Computed values

compound; space group; theory; remark; result; observed
CrF2; P21/c; HSE06+D3; "D3 may have made this false; in its own antiferromagnetic order"; magnetic moment 0.0 Bohr magnetons per atom; -
LBO (LiB3O5); -; DFT-HSE06; -; cell volume per atom 9 Å^3/atom; volume 8.90 Å³/atom (293 K, diffraction)